Simulation summary

* AuRbSe (Cmcm), ε_biax = +2.4% in the (100) plane: DFT-PBEsol (remark: without LO-TO splitting) highest optical phonon frequency at Γ 230 cm-1
* Ti2SrBaO6 (Pm), uniaxially strained by +1.5% along [100]: rigid-ion Morse (force field) (remark: doubtful) energy relative to the unstrained structure 1.235 meV/atom, stress along the uniaxial loading direction (positive for tension) 2.082 GPa
* SiO2 (P6222), -1.5% biaxial strain in the (10-10) plane: Vashishta (force field) volume per atom 13.1 Å³/atom [experimental value: unstrained SiO2 (P6222): volume = 13.23 Å³/atom (diffraction)]
* Ni3CoFe2B6 (Amm2), ε_biax = -1.5% in the (010) plane: DFT-PBEsol lattice parameter a 2.952 Å, b 8.709 Å, length of lattice vector c 7.153 Å, volumetric mass density 7.432 g/cm^3, ⟨dNN⟩ 1.920 Å, shortest center-to-vertex distance in the Co coordination polyhedron 2.050 Å
* AgCuCl2 (P3m1): RPBE lowest q = 0 optical phonon frequency ν_opt (minus sign if imaginary) 18.98 cm-1
* MgCdO2 (P3m1): MACE-MPA-0+D3(BJ) (machine-learned potential) E_f -1.95 eV per atom
* PtSSe, 2D slab: PW91 (remark: doubtful) conduction band minimum below the vacuum level 4.54 eV
* SnGeS2, 2D slab, same cell size and shape as SnGeSe2: DFT-r2SCAN (remark: doubtful) conduction band minimum below the vacuum level 3.64 eV
* Ir3VO8 (Cmmm), on the lattice of Nb3VO8: DFT-PBE net magnetization 0.03 μB per atom
* RhCo3 (R-3m): PW91 density of states N(E) averaged over approximately EF ± 0.2 eV 1.245 states/eV per atom, mean Fermi velocity ⟨vF⟩ 2.925 10⁵ m/s, spin polarization P close to the Fermi level -50.96 %, highest spin magnetic moment among all atomic sites 1.824 μB
* LiPdCu (Imma), on the lattice of LiAuCu: DFT (LDA) density of states N(E) averaged over approximately EF ± 0.2 eV 0.329 states/eV per atom
* SnSi3O8 (Pmm2): DFT-r2SCAN (remark: doubtful: it includes the strain energy of another functional's geometry) E_f -2.47 eV per atom
* GeCPb6 (Cm): DFT-r2SCAN density of states N(E) averaged over approximately EF ± 0.2 eV 0.415 states/eV per atom
* In4B2As3Sb3 (C2): MACE-MPA-0 (machine-learned potential) lowest q = 0 optical phonon frequency ν_opt (minus sign if imaginary) 42.34 cm-1
* Al3In2Sc3N8 (C2/m), ordering with C2/m symmetry, 67% of pairs unlike: DFT (LDA) theoretical minimum vertical band gap 1.524 eV
* alpha-BeO, strained +1.12% in shear between [0001] and [11-20]: DFT-PBEsol static relative permittivity 7.1 [experimental value: unstrained BeO (P63mc): static permittivity = 6.5 (298 K)]